Crystal, Space group, System, measured, Theory, Result
SnPb4SeTe4, Imm2, -, -, PBE, cell parameter a 4.569 angstrom; lattice constant b 6.475 angstrom; c-axis length 22.95 angstrom; mass density 7.518 g/cm^3; average nearest-neighbor distance 3.167 angstrom; smallest interatomic separation 3.068 angstrom
SnTi3, Cmcm, -, "a = 5.87, b = 10.37, c = 4.76 Å (93 K, powder X-ray diffraction, on the paper's own axes); SnTi3 (P63/mmc): density 6 g/cm³", PBE, cell parameter a 5.770 angstrom; lattice constant b 10.49 angstrom; c-axis length 4.746 angstrom; mass density 6.062 g/cm^3; average nearest-neighbor distance 2.835 angstrom; smallest interatomic separation 2.788 angstrom
SnSi5, P3m1, "substitutional Mg impurity at the Si site (site 2 of 5), 1 in 20", -, PBE, "cell parameter a 4.007 angstrom; c-axis length 10.03 angstrom; ⟨dNN⟩ (dopant site, 4-fold coordination) 2.636 angstrom; relative change in volume per atom 2.119 %"
WSi2C3, P3m1, "substitutional As impurity at the C site (site 4 of 6), 1 in 24", -, PBE, "cell parameter a 3.134 angstrom; c-axis length 16.47 angstrom; ⟨dNN⟩ (dopant site, 4-fold coordination) 2.215 angstrom; relative change in volume per atom 2.775 %"
In4Sb3As, P3m1, "substitutional Al impurity at the In site (site 4 of 4), 1 in 16", -, PBEsol, "cell parameter a 4.510 angstrom; c-axis length 14.83 angstrom; ⟨dNN⟩ (dopant site, 4-fold coordination) 2.638 angstrom; relative change in volume per atom -1.100 %"
gallium sesquitelluride (Ga2Te3), Cc, -, "Ga2Te3 (sphalerite, F-43m): density 5.75 g/cm³", LDA, cell parameter a 12.30 angstrom; lattice constant b 7.088 angstrom; c-axis length 7.828 angstrom; mass density 5.891 g/cm^3; average nearest-neighbor distance 2.576 angstrom; angle β between the conventional lattice vectors a and c 120.4 °
sinoite (disilicon dinitride oxide), -, "substitutional Ga impurity at the Si site, 1 in 12", -, PBE, "cell parameter a 9.049 angstrom; lattice constant b 5.579 angstrom; c-axis length 4.943 angstrom; ⟨dNN⟩ (dopant site, 4-fold coordination) 1.884 angstrom; relative change in volume per atom 2.486 %"
Ti3ZrSi4, Cmc21, -, -, r2SCAN, cell parameter a 7.354 angstrom; lattice constant b 10.17 angstrom; c-axis length 6.653 angstrom